Computed values

Crystal	Symmetry	System	Theory	Remark	Result	experiment
rhombohedral In₂Al₅P₃As₄	R3m	-	DFT (LDA)	-	mean electron effective mass 0.36 electron masses	-
tetragonal In₂SnPb	I4̄m2	+2% strain along [010], no Poisson relaxation	DFT (LDA)	-	density of states within about 0.2 eV of the Fermi level 0.515 states/eV per atom; energy relative to the unstrained cell 1.974 meV/atom; uniaxial stress, positive in tension 1.116 GPa	-
rhombohedral HgZn₃STe₃	R3m	-	DFT (r2SCAN)	-	lowest optical phonon at the zone centre (negative if imaginary) 19.82 cm⁻¹	-
trigonal TiVI₆	P3̄1m	-	r²SCAN+D3(BJ)	not the ground state	density 4.964 g/cm³; mean distance to the nearest neighbour 2.764 Å; lattice constant a 7.101 Å; lattice constant c 6.589 Å; mean distance from the Ti site to its 6 nearest neighbours 2.761 Å	-
trigonal In₂GaP₃	P3m1	-	DFT (r2SCAN)	-	theoretical smallest direct gap 0.929 eV	-
monoclinic HgV₂O₆ (mercury(II) metavanadate)	C2/m	-	MS2	doubtful: it includes the strain energy of another functional's geometry	formation energy -1.9 eV per atom	-
monoclinic NbP₂ (niobium diphosphide)	C2/m	+1% biaxial (001) strain at constant perpendicular cell length	r²SCAN+D3(BJ)	-	energy relative to the unstrained cell 3.865 meV/atom; mean in-plane stress, positive in tension 3.806 GPa	-
rhombohedral KLuIn₂Br₆	R3	-	hybrid DFT (HSE06)	-	mean electron effective mass 1.03 electron masses	-
hexagonal YRh₃Ga₂	P6/mmm	-	r²SCAN+SOC	-	formation energy -0.8 eV per atom	-
Ba6Se3TeS2	C2/m	-3% biaxial strain in the (001) plane	DFT (r2SCAN)	-	static dielectric constant 13	-
orthorhombic ReNi₂	Cmcm	-	DFT (LDA)	-	volume 11 Å³ per atom	-
orthorhombic Mg₂SnZnO₄	Pmm2	-	SCAN0	-	theoretical band gap 2.6 eV	-
hexagonal TiPdAl	P6₃/mmc	ε_biax = +1% in the (0001) plane	DFT (PBEsol)	-	density of states within about 0.2 eV of the Fermi level 0.686 states/eV per atom; energy relative to the unstrained cell 2.713 meV/atom; mean in-plane stress, positive in tension 2.946 GPa	-
rhombohedral CaIrGe₂	R3̄m	-	DFT (r2SCAN)	-	formation energy -0.6 eV per atom	-
tetragonal LiZn₂GaS₄	I4̄2m	10 GPa	DFT (r2SCAN)	-	lowest optical phonon at the zone centre (negative if imaginary) 91.09 cm⁻¹; mean electronic relative permittivity 5.155; long-wavelength refractive index (mean over directions) 2.271; birefringence (extraordinary less ordinary index) 0.018	-
monoclinic ZnCdAl₄O₈	C2/m	-	r²SCAN+D3(BJ)	-	volume 10 Å³ per atom	-
Cd2Zn3	P-3m1	-	PET-MAD-S 1.6 (machine-learned potential)	-	formation energy 0.2 eV per atom	-
hexagonal NbNi₅	P6̄2m	-	OFR2	-	density of states within about 0.2 eV of the Fermi level 0.844 states/eV per atom	-
orthorhombic BiNO₂F₆	Cmmm	-	HSE06+D3	doubtful: two programs disagree under rVV10	lattice constant a 6.972 Å	-
tetragonal LaPtGa₃	I4mm	-	PET-OMAD-S (machine-learned potential)	-	lowest optical phonon at the zone centre (negative if imaginary) 60.38 cm⁻¹	-
α-PbO2-type germania	-	shear strain of +3% between the [010] and [100] directions	hybrid DFT (HSE06)	-	theoretical smallest direct gap 4.011 eV	unstrained GeO2 (rutile, P42/mnm): band gap = 4.68 eV
rhombohedral Ba₂AuP	R3̄m	-	TASK	doubtful	hole mass (harmonic mean over directions) 1.689 m_e	-
monoclinic ZnSc₂SeS₃	Cm	cell parameters taken from ZnGa₂SeS₃	DFT (PBEsol)	-	static dielectric constant 11	-
monoclinic Sr₄HfPbO₈	P2/m	shear strain of +2.25% between the [001] and [010] directions	hybrid DFT (HSE06)	-	theoretical band gap 3.4 eV	-
rhombohedral Lu₂SnN	R3̄m	-	hybrid DFT (HSE06)	doubtful: it includes the strain energy of another functional's geometry	formation energy -1.2 eV per atom	-
orthorhombic Pd₃In	Pmmn	-	PET-MAD-S 1.6 (machine-learned potential)	-	lowest optical phonon at the zone centre (negative if imaginary) 53.95 cm⁻¹	-
cubic SrCaAuAg	F4̄3m	-	r²SCAN+SOC	-	volume 26 Å³ per atom	-
AgGa2PSe2	I-4m2	-	hybrid DFT (HSE06)	-	theoretical band gap 1.3 eV	-
monoclinic ScInS₃	P2₁/m	uniaxial [010] strain of +0.75%	PET-OMat-S+D3(BJ) (machine-learned potential)	-	lowest optical phonon at the zone centre (negative if imaginary) 29.99 cm⁻¹	-
tetragonal ordered Mg₀.₅Cd₀.₅S	P4̄m2	-	B3PW91	-	theoretical band gap 3.3 eV	-
orthorhombic lanthanum scandate	-	-	SevenNet-0 (machine-learned potential)	-	volume 14 Å³ per atom	volume = 13.31 Å³/atom (diffraction)
orthorhombic MgNiCu	Imma	-	PET-OMat-S (machine-learned potential)	-	bulk modulus 111 GPa	-